First-principles data

Formula	Symmetry	Case	measured	Functional	Remark	Result
Ba₂HfTiO₆	Fm3̄m	-	-	DFT-PBEsol	-	lowest zone-centre optic mode frequency (negative when imaginary) 122.7 cm⁻¹; average ε_∞ 5.566; long-wavelength index of refraction (isotropic average) 2.359; Δn (n_e − n_o) 0.000
SnGe3	P3m1	-	-	SevenNet-l3i5 (machine-learned potential)	-	lowest zone-centre optic mode frequency (negative when imaginary) 37.13 cm⁻¹
MgGdFe₄	F4̄3m	-	-	PET-OMat-S (machine-learned potential)	not the ground state	lowest zone-centre optic mode frequency (negative when imaginary) 128.7 cm⁻¹
AlBN₂	R3m	(0001)-plane biaxial strain: +1%	-	DFT-PBEsol	-	lowest zone-centre optic mode frequency (negative when imaginary) 300.8 cm⁻¹
Pb2TiZrO6	P4/mmm	-	-	SevenNet-l3i5 (machine-learned potential)	-	lowest zone-centre optic mode frequency (negative when imaginary) -291.6 cm⁻¹
Sn₂SSe	R3̄m	-	-	DFT-PBEsol	-	lowest zone-centre optic mode frequency (negative when imaginary) 34.43 cm⁻¹
CdBr₂	-	freestanding sheet	-	PBE+D3(BJ)	-	lowest zone-centre optic mode frequency (negative when imaginary) 71.01 cm⁻¹
Cd₄S₃Te	P3m1	(0001)-plane biaxial strain: -2.4%	-	DFT-PBEsol	-	lowest zone-centre optic mode frequency (negative when imaginary) 24.96 cm⁻¹
CrVO2S2	Cmmm	-	-	MACE-MPA-0 (machine-learned potential)	-	lowest zone-centre optic mode frequency (negative when imaginary) -53.52 cm⁻¹
cuprite-type Ag₂O	-	-	-	DFT-PBEsol	-	lowest zone-centre optic mode frequency (negative when imaginary) 41.55 cm⁻¹
gamma-TiCu	P4/nmm	-	-	PET-OMAD-S (machine-learned potential)	-	lowest zone-centre optic mode frequency (negative when imaginary) 176.2 cm⁻¹
YbMg₂Sb₂	P3̄m1	-	-	DFT-r2SCAN	-	lowest zone-centre optic mode frequency (negative when imaginary) 82.07 cm⁻¹
InAlPAs	R3m	(0001)-plane biaxial strain: -1.5%	-	DFT-PBEsol	-	lowest zone-centre optic mode frequency (negative when imaginary) 64.19 cm⁻¹
FeTeSe	Pmn2₁	uniaxial strain ε = -0.75% along [010]	-	PET-OMat-S (machine-learned potential)	-	lowest zone-centre optic mode frequency (negative when imaginary) 114.2 cm⁻¹
CdZnSe₂	P4̄m2	-	-	PBE+D4+SOC	-	lowest zone-centre optic mode frequency (negative when imaginary) 48.31 cm⁻¹
B₅P₄Sb	Imm2	-	-	GFN1-xTB (tight binding)	-	lowest zone-centre optic mode frequency (negative when imaginary) 120.2 cm⁻¹
fluorite-type CoSi2	Fm-3m	-	-	DFT-PBEsol	-	lowest zone-centre optic mode frequency (negative when imaginary) 341.3 cm⁻¹
GaSc₄N₅	I4/m	-	-	DFT-PBEsol	-	lowest zone-centre optic mode frequency (negative when imaginary) 102.0 cm⁻¹; average ε_∞ 10.68; long-wavelength index of refraction (isotropic average) 3.267
GeSb₂S₄	-	freestanding sheet	-	PET-OMat-S (machine-learned potential)	-	lowest zone-centre optic mode frequency (negative when imaginary) 32.94 cm⁻¹
W₃MoO₁₂	Pmm2	-	-	PET-OMAD-S (machine-learned potential)	-	lowest zone-centre optic mode frequency (negative when imaginary) -136.8 cm⁻¹
Cd₄SeS₃	P4̄3m	-	CdSe0.25S0.75 (alloy, P63mc): refractive index 2.32 (film, transmission)	r2SCAN+D4	-	lowest zone-centre optic mode frequency (negative when imaginary) 47.67 cm⁻¹; average ε_∞ 5.752; long-wavelength index of refraction (isotropic average) 2.398; Δn (n_e − n_o) 0.000
Sn₂ZrTiO₆	Amm2	-	-	DFT-PBE	-	lowest zone-centre optic mode frequency (negative when imaginary) -99.12 cm⁻¹; average ε_∞ 6.417; long-wavelength index of refraction (isotropic average) 2.533
AuGaPAs	R3m	-	-	PET-MAD-S 1.6 (machine-learned potential)	-	lowest zone-centre optic mode frequency (negative when imaginary) 63.07 cm⁻¹
Co₃NiTi₂	Amm2	-	-	EAM (force field)	-	lowest zone-centre optic mode frequency (negative when imaginary) 138.0 cm⁻¹